Calculated properties

LDA predicts that CoPt2Cu3 (Pmmm, #47) (+1% (001) biaxial strain) has an atomic volume of 12.3 Å3/atom.
PBEsol gives CoCuIn (I4mm, #107) (external pressure of 8 GPa) an atomic volume of 13.0 Å3/atom.
vdW-DF-cx predicts that Rb3RhClF5 (Cm) has an atomic volume of 22.5 Å3/atom.
SevenNet-0 (machine-learned potential) gives HgAsP (R3m, #160) (remark: doubtful: it relaxed to a cell whose proportions differ from the given one's by over 8%) an atomic volume of 27.9 Å3/atom.
r2SCAN predicts that Sc3Co2Al4 (P-6, #174) (magnetic ordering: ferromagnetic) has an atomic volume of 16.5 Å3/atom.
HSE06 predicts that LiTaO3 (Pnma, #62) (external pressure of 3 GPa) has an atomic volume of 9.8 Å3/atom. In experiments on LiTaO3 (R3c) at ambient pressure, the volume is 10.56 Å³/atom (diffraction).
rVV10 gives C28H30O2S2 (P-1, #2) (external pressure of 1.5 GPa) (remark: doubtful: the cell isn't fully relaxed) an atomic volume of 8.5 Å3/atom. In experiments on C28H30O2S2 (P-1) at ambient pressure, the volume is 9.95 Å³/atom (293 K, diffraction).
LDA gives PtNiAl2 (I-4m2) an atomic volume of 12.8 Å3/atom.